Computed values

Hf₄GaGeSi₂ (space group P6̄m2) / PBEsol / volume per atom 19.3 Å³/atom
Cs₂Cu₂ZrTe₄ (space group C222), -2.25% (001) biaxial strain / PBEsol / volume per atom 31.1 Å³/atom
cubic Hf₃N₄, -3% (110) biaxial strain / r2SCAN / volume per atom 10.5 Å³/atom [measured: unstrained Hf3N4 (I-43d): volume 10.75 Å³/atom (diffraction)]
coesite (SiO₂), -1% (100) biaxial strain / Vashishta (force field) / volume per atom 11.6 Å³/atom [measured: unstrained SiO2 (C2/c): volume 11.39 Å³/atom (diffraction)]
V₂MoO₈ (space group C2/m), under 2 GPa / r2SCAN / volume per atom 12.3 Å³/atom [measured: V2MoO8 (Cmm2) at ambient pressure: volume 13.18 Å³/atom (diffraction)]
Co₉AgCu₂ (space group P1̄) / PBEsol / volume per atom 11.1 Å³/atom
Mg₂ScNi₉ (space group R3̄m) / r2SCAN / volume per atom 12.6 Å³/atom
Ti₃VAl₂N₂ (space group P3̄m1) / PET-OMat-S (machine-learned potential) / volume per atom 12.9 Å³/atom
NbPtS₂Se₂ (space group Pm), under 3 GPa / GFN1-xTB (tight binding) (remark: doubtful: it relaxed to a cell whose proportions differ from the given one's by over 8%) / volume per atom 16.2 Å³/atom
Bi₂GeO₅ (space group Cmc2₁), +2% (100) biaxial strain / PBEsol / volume per atom 14.8 Å³/atom [measured: unstrained Bi2GeO5 (Cmc21): volume 14.46 Å³/atom (diffraction)]
Hf₂MoPt (space group P4/mmm) / rSCAN / volume per atom 17.9 Å³/atom
PbSiC₂ (space group Pmm2), under 0.5 GPa / LDA / volume per atom 14.6 Å³/atom